{"formula": "NbTaLi2O6", "sg": "Fm-3m, No. 225", "xc": "r2SCAN", "volume per atom [A^3/atom]": 12}
{"formula": "Ga2S2Te", "sg": "I4/mmm, No. 139", "xc": "PET-OMat-S (machine-learned potential)", "volume per atom [A^3/atom]": 20}
{"formula": "monoclinic indium monoselenide", "sg": "C2/m, No. 12", "case": "+3.6% biaxial strain in the (001) plane", "xc": "vdW-DF-cx", "volume per atom [A^3/atom]": 27}
{"formula": "cubic cobalt hexafluorozirconate", "xc": "PBE", "volume per atom [A^3/atom]": 17, "measured": "volume = 15.93 Å³/atom (diffraction)"}
{"formula": "Mg4Cu4AsP3", "sg": "P-43m, No. 215", "xc": "MACE-MPA-0 (machine-learned potential)", "volume per atom [A^3/atom]": 17}
{"formula": "ordered Sn0.5Si0.125Ge0.375", "sg": "P3m1, No. 156", "xc": "PBEsol", "volume per atom [A^3/atom]": 28}
{"formula": "ordered InSb0.25P0.75", "sg": "P-43m, No. 215", "xc": "PBE+D3(BJ)", "volume per atom [A^3/atom]": 28}
{"formula": "HgSiO3", "sg": "R32, No. 155", "xc": "r2SCAN", "volume per atom [A^3/atom]": 11}